Calculated properties

GGA-PBEsol run on ScTaGaAl, (110)-cut slab, ca. 7 Å thick, in the ordered crystal's own setting, outermost Al sites occupied by In finished: electron work function = 4.18 eV
SevenNet-0 (machine-learned potential) run on MoP [P63/mmc], (10-10) surface, 8.3 Å film finished: E_surf = 1.24 J/m2
WC run on hexagonal Ni3Zn2O8 [P63mc], neutral Zn_{i} center, periodic cell with 26 atoms (remark: doubtful: the moment doesn't fit the electron count, so bands are partly filled on this k-mesh) finished: total spin moment per cell = 1.883 Bohr magnetons, largest single-site spin moment (m_max) = 0.609 Bohr magnetons
SevenNet-l3i5 (machine-learned potential) run on trigonal Ca9Sn2GeO3 [P-3m1] finished: atomic volume = 22.3 Å³ per atom
GGA-PBEsol run on (11-20) rhombohedral PbCdSe2 surface [R-3m], film 8.3 angstroms in thickness finished: E_surf = 0.37 J/m2
LDA (VWN) run on rhombohedral Ta3C2N [R32] (remark: doubtful: it includes the strain energy of another functional's geometry) finished: energy of mixing ΔE_mix (reference states: TaN and TaC, both in space group P-6m2) = -26.03 meV per atom
MACE-MPA-0+D3(BJ) (machine-learned potential) run on ZrTiO4 [P21] finished: ΔHf = -3.35 eV per atom; vs measured: ZrTiO4 (Pbcn): formation enthalpy -2024.1 kJ/mol (298 K)
WC run on VWGe2Si2 [Cmmm], (010) surface, 8.0 Å film finished: density of states N(E) averaged over approximately EF ± 0.2 eV = 0.601 states/eV per atom
LDA run on orthorhombic FeCoNi [Imm2], neutral B_{i} center, periodic cell with 27 atoms finished: largest single-site spin moment (m_max) = 2.138 Bohr magnetons
r²SCAN run on rock-salt tin(II) telluride [Fm-3m] finished: atomic volume = 32.4 Å³ per atom; vs measured: volume 31.55 Å³/atom (diffraction)
LDA run on (001) rock-salt silver chloride surface, film 14.0 angstroms in thickness (remark: doubtful: it includes the strain energy of another functional's geometry) finished: E_surf = 0.36 J/m2
AM05 run on trigonal potassium aluminum molybdate [P-3m1] finished: calculated largest eigenvalue gap in the neighborhood of the Fermi level = 3.899 eV, calculated highest occupied to lowest unoccupied eigenvalue gap = 3.899 eV
GGA-PBE run on cubic ZrNi2 [Fd-3m], Hf_{Zr} center, substituted fraction x = 1/8 finished: energy of substitution = -0.17 eV
GGA-PBE run on (001) lacunar spinel V4GaS8 surface [F-43m], film 4.9 angstroms in thickness finished: CBM depth below vacuum = 5.10 eV
GGA-PBE run on orthorhombic Ba2TiSnO6 [Pmm2], vanadium on the Ti site, substituted fraction x = 1/4 finished: total spin moment per cell = 1 Bohr magnetons, largest single-site spin moment (m_max) = 0.666 Bohr magnetons
r²SCAN run on (110) rock-salt yttrium antimonide surface [Fm-3m], film 8.7 angstroms in thickness (remark: doubtful: it includes the strain energy of another functional's geometry) finished: E_surf = 1.11 J/m2